Simulation summary

## Ca16Hf15TeO48 [P1, No. 1]
DFT-r2SCAN results
formation energy: -3.52 eV/atom

## Ba3Sc2H6O3 [R-3c, No. 167]
DFT-r2SCAN results
net magnetic moment: 0.00 μB/atom

## NaPt [R-3m, No. 166]
DFT-r2SCAN results
bulk modulus: 103 GPa

## LaBe12Si [Fm-3c, No. 226]
DFT-r2SCAN results
formation energy: -0.07 eV/atom

## Pb3Sn3Se5S [Cm]
vdW-DF3-opt2 results
barrier to sliding: 2.07 meV/Å²

## Cs2LiCuTe2 [Ibam, No. 72]
r2SCAN+rVV10 results
density: 5.04 g/cm³
energy above competing phases: 67 meV/atom
cohesive energy: 2.99 eV/atom

## Ta6Pd16Si7 [Fm-3m]
DFT-r2SCAN results
bulk modulus: 218 GPa

## W3O8(SO4) [P21, No. 4]
HSE06+D3 results
volume: 13.3 Å³/atom

## rock-salt SrS [Fm-3m]
r2SCAN+rVV10 results
volume: 27.2 Å³/atom
measured: volume = 27.26 Å³/atom (diffraction)

## ordered CaSe0.5S0.5 [P63/mmc, No. 194]
DFT-r2SCAN results
volume: 24.7 Å³/atom

## Ti2CdN [C2/m, No. 12]
DFT-r2SCAN results
bulk modulus: 140 GPa

## Lu3Zr3Ni2 [Amm2, No. 38]
DFT-r2SCAN results
volume: 21.8 Å³/atom

## Nb3Pd2Te [I4/mmm, No. 139]
DFT-r2SCAN results
formation energy: -0.31 eV/atom

## Ac3Mg3Ni2Zn [P-62m, No. 189]
DFT-PBEsol results
shear modulus: 25 GPa
Young's modulus: 64 GPa

## Hf2BSb [P63/mmc, No. 194]
DFT-r2SCAN results
bulk modulus: 132 GPa

## γ-CuBe(211) surface
DFT-r2SCAN results
work function: 4.48 eV